First-principles data

According to LDA, intermetallic NbIrCo (P6₃/mmc, no. 194) has a lowest optical phonon at the zone centre (negative if imaginary) of 109.6 cm⁻¹.

At the PET-OMat-S (machine-learned potential) level, intermetallic TiV (P2₁/m, no. 11) shows a volume of 15 Å³ per atom.

At the HSE06 level, intermetallic BaSrPd₂Zn₂ (P-3m1, no. 164) shows an elastic constant C44 of 22.37 GPa, a Poisson's ratio (Hill average) of 0.311, a longitudinal speed of sound in a polycrystal of 3.430 km/s, a transverse speed of sound in a polycrystal of 1.796 km/s and an elastic Debye temperature of 202.2 K.

According to r2SCAN, rutile germania ((110)-plane biaxial strain: +1%) has a strain normal to the (110) plane of -0.333 %.

According to PET-OMat-S+D3(BJ) (machine-learned potential), GeBiSe₃ (R-3, no. 148) has a shear modulus (Hill average) of 14.36 GPa, a Young's modulus (Hill average) of 37.04 GPa, an elastic constant C11 of 66.49 GPa, an elastic constant C12 of 24.94 GPa, an elastic constant C13 of 15.81 GPa and an elastic constant C33 of 34.99 GPa.

According to PBEsol, intermetallic BaCu₂Ni (R3m, no. 160) (at the lattice parameters of BaIr₂Ni) has a phonon-limited resistivity at 300 K of 12 μΩ cm.

At the LAK level, the lithium rhodium telluride LiRhTe₂ (P-3m1, no. 164) shows a density of states within about 0.2 eV of the Fermi level of 0.171 states/eV per atom and a mean Fermi velocity of 2.882 10⁵ m/s.

According to SevenNet-l3i5 (machine-learned potential), the lead tin selenide PbSn₅Se₆ (C2/m, no. 12) has a lowest optical phonon at the zone centre (negative if imaginary) of -44.35 cm⁻¹.

According to LDA (VWN), the molybdenum iron silicide MoFe₃Si₂ (P4/mmm, no. 123) (uniaxial strain ε = -0.8% along [001]) has a computed band gap of 0.0 eV.

According to HSE06, Zn6SeO5 (P31m) (remark: doubtful: it includes the strain energy of another functional's geometry) has a formation energy of -1.4 eV per atom.

At the PET-OMAD-S (machine-learned potential) level, intermetallic LuCuSn (P6₃mc, no. 186) shows a volume of 20 Å³ per atom.

At the HSE06 level, epsilon-dititanium nitride ((110)-plane biaxial strain: -3%) shows a volume of 12 Å³ per atom. When unstrained Ti2N (P42/mnm) is measured, the volume is 12.37 Å³/atom (diffraction).

According to LDA, BaAl2As2 (R-3m) (remark: doubtful: it includes the strain energy of another functional's geometry) has a formation energy of -0.6 eV per atom.

According to PBEsol, the magnesium lanthanum nitride MgLa₂N₂ (I4/mmm, no. 139) (remark: without LO-TO splitting) has a highest zone-center phonon of 404 cm⁻¹.

At the PBEsol level, LuNi4Al (F-43m) shows a bulk modulus of 166 GPa.

According to r2SCAN, NbW2C (Cmcm) (remark: without LO-TO splitting) has a highest zone-center phonon of 523 cm⁻¹.